{"formula": "wolframite-type indium orthoniobate", "xc": "Boltzmann equation in r²SCAN", "share of the lattice thermal conductivity that is tunnelling between modes at 300 K by the Boltzmann equation in r2SCAN [%]": 4.00, "ratio of the best direction's lattice thermal conductivity to the worst's at 300 K by the Boltzmann equation in r2SCAN": 1.80, "lattice thermal conductivity in its worst direction at 300 K by the Boltzmann equation in r2SCAN [W/(m K)]": 6.86, "mean width of the phonons, as a share of their frequency, at 300 K by the Boltzmann equation in r2SCAN [%]": 1.70, "mean lattice thermal conductivity at 300 K by the Boltzmann equation in r2SCAN [W/(m K)]": 9.78, "mean lattice thermal conductivity in r2SCAN at 300 K in grains of 20 nm [W/(m K)]": 4.12}
{"formula": "orthorhombic In4BiP3", "sg": "Amm2", "xc": "Boltzmann equation in r²SCAN+rVV10", "share of the lattice thermal conductivity that is tunnelling between modes at 300 K by the Boltzmann equation in r2SCAN [%]": 0.75, "mean width of the phonons, as a share of their frequency, at 300 K by the Boltzmann equation in r2SCAN [%]": 0.83}
{"formula": "SrAl2O4", "sg": "P21/c", "xc": "Boltzmann equation in r²SCAN", "share of the lattice thermal conductivity that is tunnelling between modes at 300 K by the Boltzmann equation in r2SCAN [%]": 27.17, "mean width of the phonons, as a share of their frequency, in r2SCAN at 300 K [%]": 2.0}
{"formula": "orthorhombic Ba3TaP3O", "sg": "Pnma", "xc": "Boltzmann equation in r²SCAN+rVV10", "share of the lattice thermal conductivity that is tunnelling between modes at 300 K by the Boltzmann equation in r2SCAN [%]": 5.57, "ratio of the best direction's lattice thermal conductivity to the worst's at 300 K by the Boltzmann equation in r2SCAN": 1.53, "lattice thermal conductivity in its worst direction at 300 K by the Boltzmann equation in r2SCAN [W/(m K)]": 1.79, "mean width of the phonons, as a share of their frequency, at 300 K by the Boltzmann equation in r2SCAN [%]": 2.13, "mean lattice thermal conductivity at 300 K by the Boltzmann equation in r2SCAN [W/(m K)]": 2.33}
{"formula": "monoclinic Zn2Sn2AsP3", "sg": "C2", "xc": "Boltzmann equation in r²SCAN", "share of the lattice thermal conductivity that is tunnelling between modes at 300 K by the Boltzmann equation in r2SCAN [%]": 0.27, "ratio of the best direction's lattice thermal conductivity to the worst's at 300 K by the Boltzmann equation in r2SCAN": 1.11, "lattice thermal conductivity in its worst direction at 300 K by the Boltzmann equation in r2SCAN [W/(m K)]": 24.42, "mean width of the phonons, as a share of their frequency, at 300 K by the Boltzmann equation in r2SCAN [%]": 0.62, "mean lattice thermal conductivity in r2SCAN at 300 K [W/(m K)]": 25.6, "experimental value": "ZnSnP1.5As0.5 (alloy, I-42d): thermal conductivity = 2.2 W/(m K) (300 K, flash thermal diffusivity)"}
{"formula": "trigonal Hf2(CN2)N2", "sg": "P-3m1", "xc": "Boltzmann equation in r²SCAN", "share of the lattice thermal conductivity that is tunnelling between modes at 300 K by the Boltzmann equation in r2SCAN [%]": 5.78, "ratio of the best direction's lattice thermal conductivity to the worst's at 300 K by the Boltzmann equation in r2SCAN": 1.18, "lattice thermal conductivity in r2SCAN at 300 K in the worst direction [W/(m K)]": 3.21, "mean width of the phonons, as a share of their frequency, at 300 K by the Boltzmann equation in r2SCAN [%]": 3.70, "mean lattice thermal conductivity at 300 K by the Boltzmann equation in r2SCAN [W/(m K)]": 3.59}
{"formula": "orthorhombic CsPrMnTe3", "sg": "Cmcm", "xc": "Boltzmann equation in r²SCAN+rVV10", "share of the lattice thermal conductivity that is tunnelling between modes at 300 K by the Boltzmann equation in r2SCAN [%]": 7.41, "mean width of the phonons, as a share of their frequency, at 300 K by the Boltzmann equation in r2SCAN [%]": 2.21}
{"formula": "Lu2MoO6", "sg": "C2/c", "xc": "Boltzmann equation in r²SCAN", "share of the lattice thermal conductivity that is tunnelling between modes at 300 K by the Boltzmann equation in r2SCAN [%]": 21.45, "ratio of the best direction's lattice thermal conductivity to the worst's at 300 K by the Boltzmann equation in r2SCAN": 1.44, "lattice thermal conductivity in its worst direction at 300 K by the Boltzmann equation in r2SCAN [W/(m K)]": 2.21, "mean width of the phonons, as a share of their frequency, at 300 K by the Boltzmann equation in r2SCAN [%]": 2.58, "mean lattice thermal conductivity in r2SCAN at 300 K [W/(m K)]": 2.6}
{"formula": "monoclinic Ca2Sn3O8", "sg": "C2/m", "xc": "Boltzmann equation in r²SCAN", "share of the lattice thermal conductivity that is tunnelling between modes at 300 K by the Boltzmann equation in r2SCAN [%]": 2.56, "ratio of the best direction's lattice thermal conductivity to the worst's at 300 K by the Boltzmann equation in r2SCAN": 1.75, "lattice thermal conductivity in r2SCAN at 300 K in the worst direction [W/(m K)]": 7.33, "mean width of the phonons, as a share of their frequency, at 300 K by the Boltzmann equation in r2SCAN [%]": 1.28, "mean lattice thermal conductivity at 300 K by the Boltzmann equation in r2SCAN [W/(m K)]": 10.52}
{"formula": "h-boron nitride", "sg": "P6_3/mmc", "xc": "Boltzmann equation in r²SCAN+rVV10", "share of the lattice thermal conductivity that is tunnelling between modes at 300 K by the Boltzmann equation in r2SCAN [%]": 0.00, "ratio of the best direction's lattice thermal conductivity to the worst's at 300 K by the Boltzmann equation in r2SCAN": 48.66, "lattice thermal conductivity in its worst direction at 300 K by the Boltzmann equation in r2SCAN [W/(m K)]": 6.08, "mean width of the phonons, as a share of their frequency, at 300 K by the Boltzmann equation in r2SCAN [%]": 0.50, "mean lattice thermal conductivity in r2SCAN with dispersion forces at 300 K [W/(m K)]": 199.0, "experimental value": "thermal conductivity = 20 W/(m K) (α (hexagonal), ceramic)"}
{"formula": "B3 beryllium monosulfide", "xc": "Boltzmann equation in r²SCAN", "share of the lattice thermal conductivity that is tunnelling between modes at 300 K by the Boltzmann equation in r2SCAN [%]": 0.50, "ratio of the best direction's lattice thermal conductivity to the worst's at 300 K by the Boltzmann equation in r2SCAN": 1.00, "lattice thermal conductivity in r2SCAN at 300 K in the worst direction [W/(m K)]": 149.8, "mean width of the phonons, as a share of their frequency, at 300 K by the Boltzmann equation in r2SCAN [%]": 0.31, "mean lattice thermal conductivity at 300 K by the Boltzmann equation in r2SCAN [W/(m K)]": 149.78}
{"formula": "monoclinic BaPd2S4", "sg": "P2_1/m", "xc": "Boltzmann equation in r²SCAN", "share of the lattice thermal conductivity that is tunnelling between modes at 300 K by the Boltzmann equation in r2SCAN [%]": 4.57, "ratio of the best direction's lattice thermal conductivity to the worst's at 300 K by the Boltzmann equation in r2SCAN": 1.82, "lattice thermal conductivity in its worst direction at 300 K by the Boltzmann equation in r2SCAN [W/(m K)]": 2.03, "mean width of the phonons, as a share of their frequency, at 300 K by the Boltzmann equation in r2SCAN [%]": 1.52, "mean lattice thermal conductivity in r2SCAN at 300 K [W/(m K)]": 2.8}
{"formula": "orthorhombic perovskite scandium orthoaluminate", "xc": "Boltzmann equation in r²SCAN", "share of the lattice thermal conductivity that is tunnelling between modes at 300 K by the Boltzmann equation in r2SCAN [%]": 5.00, "ratio of the best direction's lattice thermal conductivity to the worst's at 300 K by the Boltzmann equation in r2SCAN": 1.16, "lattice thermal conductivity in its worst direction at 300 K by the Boltzmann equation in r2SCAN [W/(m K)]": 11.32, "mean width of the phonons, as a share of their frequency, at 300 K by the Boltzmann equation in r2SCAN [%]": 1.20, "mean lattice thermal conductivity in r2SCAN at 300 K [W/(m K)]": 12.1}
{"formula": "Ca4TiN4", "sg": "P-1", "xc": "Boltzmann equation in r²SCAN", "share of the lattice thermal conductivity that is tunnelling between modes at 300 K by the Boltzmann equation in r2SCAN [%]": 11.63, "ratio of the best direction's lattice thermal conductivity to the worst's at 300 K by the Boltzmann equation in r2SCAN": 1.29, "lattice thermal conductivity in its worst direction at 300 K by the Boltzmann equation in r2SCAN [W/(m K)]": 4.26, "mean width of the phonons, as a share of their frequency, at 300 K by the Boltzmann equation in r2SCAN [%]": 1.98, "mean lattice thermal conductivity at 300 K by the Boltzmann equation in r2SCAN [W/(m K)]": 4.74, "mean lattice thermal conductivity in r2SCAN at 300 K in grains of 20 nm [W/(m K)]": 2.51}
{"formula": "orthorhombic InAsSe", "sg": "Pnma", "xc": "Boltzmann equation in r²SCAN+rVV10", "share of the lattice thermal conductivity that is tunnelling between modes at 300 K by the Boltzmann equation in r2SCAN [%]": 1.00, "ratio of the best direction's lattice thermal conductivity to the worst's at 300 K by the Boltzmann equation in r2SCAN": 11.46, "lattice thermal conductivity in its worst direction at 300 K by the Boltzmann equation in r2SCAN [W/(m K)]": 0.94, "mean width of the phonons, as a share of their frequency, at 300 K by the Boltzmann equation in r2SCAN [%]": 1.40, "mean lattice thermal conductivity at 300 K by the Boltzmann equation in r2SCAN [W/(m K)]": 5.30}
{"formula": "spinel zinc rhodate", "xc": "Boltzmann equation in r²SCAN", "share of the lattice thermal conductivity that is tunnelling between modes at 300 K by the Boltzmann equation in r2SCAN [%]": 0.79, "ratio of the best direction's lattice thermal conductivity to the worst's at 300 K by the Boltzmann equation in r2SCAN": 1.00, "lattice thermal conductivity in its worst direction at 300 K by the Boltzmann equation in r2SCAN [W/(m K)]": 52.54, "mean width of the phonons, as a share of their frequency, at 300 K by the Boltzmann equation in r2SCAN [%]": 0.34, "mean lattice thermal conductivity at 300 K by the Boltzmann equation in r2SCAN [W/(m K)]": 52.54, "mean lattice thermal conductivity in r2SCAN at 300 K in grains of 20 nm [W/(m K)]": 9.22}
{"formula": "rhombohedral MgCN2 (magnesium carbodiimide)", "sg": "R-3m", "xc": "Boltzmann equation in r²SCAN", "share of the lattice thermal conductivity that is tunnelling between modes at 300 K by the Boltzmann equation in r2SCAN [%]": 1.05, "ratio of the best direction's lattice thermal conductivity to the worst's at 300 K by the Boltzmann equation in r2SCAN": 1.22, "lattice thermal conductivity in its worst direction at 300 K by the Boltzmann equation in r2SCAN [W/(m K)]": 23.76, "mean width of the phonons, as a share of their frequency, at 300 K by the Boltzmann equation in r2SCAN [%]": 1.11, "mean lattice thermal conductivity in r2SCAN at 300 K [W/(m K)]": 25.48}
{"formula": "CaCuAs", "sg": "Pnma", "xc": "Boltzmann equation in r²SCAN", "share of the lattice thermal conductivity that is tunnelling between modes at 300 K by the Boltzmann equation in r2SCAN [%]": 36.00, "ratio of the lattice thermal conductivity in r2SCAN at 300 K in the best direction to that in the worst": 1.41, "lattice thermal conductivity in r2SCAN at 300 K in the worst direction [W/(m K)]": 0.68, "mean width of the phonons, as a share of their frequency, in r2SCAN at 300 K [%]": 7.4, "mean lattice thermal conductivity at 300 K by the Boltzmann equation in r2SCAN [W/(m K)]": 0.78}
{"formula": "rhombohedral Ca3TeO6 (tricalcium tellurate)", "sg": "R-3", "xc": "Boltzmann equation in r²SCAN", "share of the lattice thermal conductivity that is tunnelling between modes at 300 K by the Boltzmann equation in r2SCAN [%]": 4.16, "ratio of the best direction's lattice thermal conductivity to the worst's at 300 K by the Boltzmann equation in r2SCAN": 1.08, "lattice thermal conductivity in r2SCAN at 300 K in the worst direction [W/(m K)]": 8.50, "mean width of the phonons, as a share of their frequency, at 300 K by the Boltzmann equation in r2SCAN [%]": 1.36, "mean lattice thermal conductivity at 300 K by the Boltzmann equation in r2SCAN [W/(m K)]": 8.92}
{"formula": "γ-lead tetragermanate", "xc": "Boltzmann equation in r²SCAN", "share of the lattice thermal conductivity that is tunnelling between modes at 300 K by the Boltzmann equation in r2SCAN [%]": 10.96, "ratio of the best direction's lattice thermal conductivity to the worst's at 300 K by the Boltzmann equation in r2SCAN": 2.00, "lattice thermal conductivity in its worst direction at 300 K by the Boltzmann equation in r2SCAN [W/(m K)]": 2.44, "mean width of the phonons, as a share of their frequency, at 300 K by the Boltzmann equation in r2SCAN [%]": 1.94, "mean lattice thermal conductivity in r2SCAN at 300 K [W/(m K)]": 3.42}
{"formula": "Sn4TeSe3", "sg": "Pm", "xc": "Boltzmann equation in r²SCAN+rVV10", "share of the lattice thermal conductivity that is tunnelling between modes at 300 K by the Boltzmann equation in r2SCAN [%]": 6.21, "ratio of the best direction's lattice thermal conductivity to the worst's at 300 K by the Boltzmann equation in r2SCAN": 3.86, "lattice thermal conductivity in r2SCAN with dispersion forces at 300 K in the worst direction [W/(m K)]": 0.578, "mean width of the phonons, as a share of their frequency, in r2SCAN with dispersion forces at 300 K [%]": 2.0, "mean lattice thermal conductivity at 300 K by the Boltzmann equation in r2SCAN [W/(m K)]": 1.27}
{"formula": "chalcopyrite CdSiAs2", "sg": "I-42d", "xc": "Boltzmann equation in r²SCAN", "share of the lattice thermal conductivity that is tunnelling between modes at 300 K by the Boltzmann equation in r2SCAN [%]": 1.52, "ratio of the best direction's lattice thermal conductivity to the worst's at 300 K by the Boltzmann equation in r2SCAN": 1.11, "lattice thermal conductivity in its worst direction at 300 K by the Boltzmann equation in r2SCAN [W/(m K)]": 7.14, "mean width of the phonons, as a share of their frequency, at 300 K by the Boltzmann equation in r2SCAN [%]": 0.99, "mean lattice thermal conductivity at 300 K by the Boltzmann equation in r2SCAN [W/(m K)]": 7.66}
{"formula": "monoclinic SrP2O6 (strontium metaphosphate)", "sg": "P2_1/c", "xc": "Boltzmann equation in r²SCAN", "share of the lattice thermal conductivity that is tunnelling between modes at 300 K by the Boltzmann equation in r2SCAN [%]": 16.14, "ratio of the best direction's lattice thermal conductivity to the worst's at 300 K by the Boltzmann equation in r2SCAN": 2.14, "lattice thermal conductivity in its worst direction at 300 K by the Boltzmann equation in r2SCAN [W/(m K)]": 1.27, "mean width of the phonons, as a share of their frequency, at 300 K by the Boltzmann equation in r2SCAN [%]": 2.80, "mean lattice thermal conductivity in r2SCAN at 300 K [W/(m K)]": 1.82}
{"formula": "monoclinic Na2Ti6O13 (disodium hexatitanate)", "sg": "C2/m", "xc": "Boltzmann equation in r²SCAN", "share of the lattice thermal conductivity that is tunnelling between modes at 300 K by the Boltzmann equation in r2SCAN [%]": 41.02, "ratio of the best direction's lattice thermal conductivity to the worst's at 300 K by the Boltzmann equation in r2SCAN": 2.03, "lattice thermal conductivity in its worst direction at 300 K by the Boltzmann equation in r2SCAN [W/(m K)]": 1.25, "mean width of the phonons, as a share of their frequency, at 300 K by the Boltzmann equation in r2SCAN [%]": 7.45, "mean lattice thermal conductivity in r2SCAN at 300 K [W/(m K)]": 2.04}
{"formula": "tetragonal Au4GeO4", "sg": "P4_2/n", "xc": "Boltzmann equation in r²SCAN", "share of the lattice thermal conductivity that is tunnelling between modes at 300 K by the Boltzmann equation in r2SCAN [%]": 5.98, "ratio of the best direction's lattice thermal conductivity to the worst's at 300 K by the Boltzmann equation in r2SCAN": 1.36, "lattice thermal conductivity in its worst direction at 300 K by the Boltzmann equation in r2SCAN [W/(m K)]": 1.81, "mean width of the phonons, as a share of their frequency, at 300 K by the Boltzmann equation in r2SCAN [%]": 1.51, "mean lattice thermal conductivity at 300 K by the Boltzmann equation in r2SCAN [W/(m K)]": 2.25}
{"formula": "monoclinic Mg3Te2Se", "sg": "Cc", "xc": "Boltzmann equation in r²SCAN+rVV10", "share of the lattice thermal conductivity that is tunnelling between modes at 300 K by the Boltzmann equation in r2SCAN [%]": 1.24, "ratio of the best direction's lattice thermal conductivity to the worst's at 300 K by the Boltzmann equation in r2SCAN": 1.16, "lattice thermal conductivity in its worst direction at 300 K by the Boltzmann equation in r2SCAN [W/(m K)]": 7.84, "mean width of the phonons, as a share of their frequency, at 300 K by the Boltzmann equation in r2SCAN [%]": 0.76, "mean lattice thermal conductivity in r2SCAN with dispersion forces at 300 K [W/(m K)]": 8.58}
{"formula": "rhombohedral Al2S3 (dialuminum trisulfide)", "sg": "R-3c", "xc": "Boltzmann equation in r²SCAN", "share of the lattice thermal conductivity that is tunnelling between modes at 300 K by the Boltzmann equation in r2SCAN [%]": 4.64, "ratio of the best direction's lattice thermal conductivity to the worst's at 300 K by the Boltzmann equation in r2SCAN": 1.37, "lattice thermal conductivity in its worst direction at 300 K by the Boltzmann equation in r2SCAN [W/(m K)]": 9.38, "mean width of the phonons, as a share of their frequency, at 300 K by the Boltzmann equation in r2SCAN [%]": 1.16, "mean lattice thermal conductivity at 300 K by the Boltzmann equation in r2SCAN [W/(m K)]": 10.52}
{"formula": "LaRhTeO6", "sg": "P-31c", "xc": "Boltzmann equation in r²SCAN", "share of the lattice thermal conductivity that is tunnelling between modes at 300 K by the Boltzmann equation in r2SCAN [%]": 4.12, "ratio of the best direction's lattice thermal conductivity to the worst's at 300 K by the Boltzmann equation in r2SCAN": 1.44, "lattice thermal conductivity in its worst direction at 300 K by the Boltzmann equation in r2SCAN [W/(m K)]": 6.14, "mean width of the phonons, as a share of their frequency, at 300 K by the Boltzmann equation in r2SCAN [%]": 0.91, "mean lattice thermal conductivity in r2SCAN at 300 K [W/(m K)]": 7.96}
{"formula": "3C-carborundum", "sg": "F-43m", "xc": "Boltzmann equation in r²SCAN", "share of the lattice thermal conductivity that is tunnelling between modes at 300 K by the Boltzmann equation in r2SCAN [%]": 1.00, "ratio of the best direction's lattice thermal conductivity to the worst's at 300 K by the Boltzmann equation in r2SCAN": 1.00, "lattice thermal conductivity in its worst direction at 300 K by the Boltzmann equation in r2SCAN [W/(m K)]": 491.53, "mean width of the phonons, as a share of their frequency, at 300 K by the Boltzmann equation in r2SCAN [%]": 0.10, "mean lattice thermal conductivity in r2SCAN at 300 K [W/(m K)]": 491.53, "experimental value": "thermal conductivity = 5 W/(cm K), or 500 W/(m K) (3C, 298 K)"}
{"formula": "tetragonal CuZn2GaS4", "sg": "I-42m", "xc": "Boltzmann equation in r²SCAN", "share of the lattice thermal conductivity that is tunnelling between modes at 300 K by the Boltzmann equation in r2SCAN [%]": 1.35, "ratio of the best direction's lattice thermal conductivity to the worst's at 300 K by the Boltzmann equation in r2SCAN": 1.07, "lattice thermal conductivity in its worst direction at 300 K by the Boltzmann equation in r2SCAN [W/(m K)]": 15.75, "mean width of the phonons, as a share of their frequency, at 300 K by the Boltzmann equation in r2SCAN [%]": 2.30, "mean lattice thermal conductivity in r2SCAN at 300 K [W/(m K)]": 16.1}
{"formula": "orthorhombic Mg3WN4", "sg": "Pmn2_1", "xc": "Boltzmann equation in r²SCAN", "share of the lattice thermal conductivity that is tunnelling between modes at 300 K by the Boltzmann equation in r2SCAN [%]": 0.63, "ratio of the best direction's lattice thermal conductivity to the worst's at 300 K by the Boltzmann equation in r2SCAN": 1.32, "lattice thermal conductivity in its worst direction at 300 K by the Boltzmann equation in r2SCAN [W/(m K)]": 31.68, "mean width of the phonons, as a share of their frequency, at 300 K by the Boltzmann equation in r2SCAN [%]": 0.66, "mean lattice thermal conductivity in r2SCAN at 300 K [W/(m K)]": 37.4}
{"formula": "Mg2AsN3", "sg": "Cmc21", "xc": "Boltzmann equation in r²SCAN", "share of the lattice thermal conductivity that is tunnelling between modes at 300 K by the Boltzmann equation in r2SCAN [%]": 0.59, "ratio of the best direction's lattice thermal conductivity to the worst's at 300 K by the Boltzmann equation in r2SCAN": 1.27, "lattice thermal conductivity in its worst direction at 300 K by the Boltzmann equation in r2SCAN [W/(m K)]": 39.84, "mean width of the phonons, as a share of their frequency, at 300 K by the Boltzmann equation in r2SCAN [%]": 0.60, "mean lattice thermal conductivity in r2SCAN at 300 K [W/(m K)]": 44.4}